First-principles data

Q: What does GGA-PBEsol give for orthorhombic NbVW2Ge4Si4 in Pmmm, #47 (+4.5% shear deformation between [010] and [100])?
A: The density of states within about 0.4 eV of the Fermi level is 0.310 states/eV per atom.

Q: What does PW91 give for monoclinic HfGe3O8 in C2/m, #12?
A: The calculated band gap is 1.6 eV.

Task: estimate the PW91 result for monoclinic HfTaMoSi6 in P2, #3.
Answer: density of states within about 0.2 eV of the Fermi level 0.285 states/eV per atom

In the lab, AlAs (F-43m) shows a highest zone-centre phonon of 363 cm⁻¹ (zinc blende, Raman).
Q: What does GGA-PBEsol give for zinc-blende AlAs in F-43m (remark: without LO-TO splitting)?
A: The highest zone-center phonon frequency is 353 cm⁻¹.

Task: estimate the PET-OMAD-S (machine-learned potential) result for chalcopyrite silver gallium sulfide in I-42d, #122 (under biaxial strain of +2% in the (001) plane, other dimensions fixed).
Answer: energy relative to the unstrained cell 7.617 meV/atom and mean in-plane stress, positive in tension 2.756 GPa

Task: estimate the SevenNet-l3i5+D3(BJ) (machine-learned potential) result for Al2PAs in R3m (-0.75% uniaxial strain along [11-20]).
Answer: lowest optical phonon at the zone centre (negative if imaginary) 85.34 cm⁻¹

Q: What does PBE+U give for monoclinic V4HgO10 in C2/m, #12?
A: The net magnetic moment is 0.1 μB per atom.

Q: What does PET-OMat-S (machine-learned potential) give for tetragonal Ba2SnTiO6 in P4/mmm, #123 (+1.5% shear deformation between [100] and [001])?
A: The energy relative to the unstrained cell is 0.995 meV/atom and the shear stress is 1.516 GPa.